First-principles data

* trigonal Sr3Mg2Li2As4 (No. 164): PET-OMat-S+D3(BJ) (machine-learned potential) atomic volume 24 Å³ per atom
* orthorhombic NbW (No. 65): PET-OMAD-S (machine-learned potential) atomic volume 17 Å³ per atom
* hexagonal Na3Ba3As2Bi (No. 189), at p = 3 GPa: DFT-r2SCAN atomic volume 30 Å³ per atom
* rhombohedral Ti5Ga2N3 (No. 166), at p = 4 GPa: PET-OMat-S (machine-learned potential) atomic volume 12 Å³ per atom
* PtCu2 (P-3m1): mBEEF atomic volume 13 Å³ per atom
* bcc Ag, uniaxial [001] strain of +3.6%: OFR2 atomic volume 17 Å³ per atom; vs experiment: unstrained Ag (Fm-3m): volume = 17.06 Å³/atom (diffraction)
* monoclinic CaLa3Pt2Si2 (No. 6): PET-MAD-S 1.6 (machine-learned potential) atomic volume 25 Å³ per atom
* wolframite-type GaTaO4, -2% equibiaxial strain in (010): PET-OMAD-S (machine-learned potential) atomic volume 10 Å³ per atom
* trigonal HfPtS3Te (No. 156), uniaxial [0001] strain of +3%: rev-vdW-DF2 atomic volume 23 Å³ per atom
* monoclinic Pd5PtC2 (No. 5): DFT-PBEsol atomic volume 13 Å³ per atom
* cubic CdO (No. 225), +2% equibiaxial strain in (001): vdW-DF3-opt2 atomic volume 14 Å³ per atom; vs experiment: unstrained CdO (Fm-3m): volume = 12.94 Å³/atom (diffraction)
* orthorhombic V2Pd3Au3 (No. 69): DFT-PBEsol atomic volume 15 Å³ per atom
* monoclinic W5Ag3 (No. 12): EAM (force field) atomic volume 17 Å³ per atom
* AsOF (P21), started as P21: rev-vdW-DF2 atomic volume 16 Å³ per atom
* trigonal RbRaF6 (No. 147): r²SCAN+SOC atomic volume 17 Å³ per atom
* orthorhombic Ag3GeS4 (No. 31), uniaxial [001] strain of -2%: DFT-PBEsol atomic volume 21 Å³ per atom
* HgBe3S3Te (P3m1): DFT-r2SCAN atomic volume 19 Å³ per atom
* rhombohedral Sr2LaTaO6 (No. 148): SevenNet-l3i5 (machine-learned potential) atomic volume 16 Å³ per atom
* tetragonal Pt4Cu3 (No. 139): optPBE-vdW atomic volume 14 Å³ per atom
* Hf4CoP (P4/mcc), -2.25% uniaxial strain along [001]: DFT-r2SCAN atomic volume 18 Å³ per atom
* tetragonal Ru2PtAl3 (No. 123): SevenNet-l3i5 (machine-learned potential) atomic volume 14 Å³ per atom
* tetragonal HgI (No. 139): PET-OMAD-S+D3(BJ) (machine-learned potential) (remark: doubtful: it relaxed to a cell whose proportions differ from the given one's by over 8%) atomic volume 31 Å³ per atom; vs experiment: volume = 35.39 Å³/atom (diffraction)
* Ta3Nb2C5 (Immm), +1.5% biaxial strain in the (010) plane: PET-OMat-S (machine-learned potential) atomic volume 12 Å³ per atom
* Ti4NiGaN2 (P-6m2), -1.5% uniaxial strain along [1-100]: DFT-r2SCAN atomic volume 12 Å³ per atom
* orthorhombic Nb6Mo5Ti (No. 71): SOGGA11 atomic volume 17 Å³ per atom
* ZrCdMg2 (P4/mmm): DFT-PBEsol atomic volume 21 Å³ per atom
* Ti2NbSb (Ama2): DFT-PBEsol atomic volume 17 Å³ per atom
* rhombohedral RuAl2Mo2C5 (No. 160): DFT-PBEsol atomic volume 10 Å³ per atom
* TiCo2Sn (P4/mmm), +1% biaxial strain in the (001) plane: MACE-MPA-0 (machine-learned potential) atomic volume 14 Å³ per atom; vs experiment: unstrained TiCo2Sn (Fm-3m): volume = 13.96 Å³/atom (diffraction)
* orthorhombic SnBe3S3Se (No. 25): PET-OMat-S (machine-learned potential) atomic volume 19 Å³ per atom
* monoclinic Mo2S3 (No. 11): GFN1-xTB (tight binding) (remark: doubtful: it relaxed to a cell whose proportions differ from the given one's by over 8%) atomic volume 19 Å³ per atom; vs experiment: volume = 16.48 Å³/atom (diffraction)
* monoclinic Sr3Mg2P4 (No. 12), +2% equibiaxial strain in (100): DFT-PBEsol atomic volume 25 Å³ per atom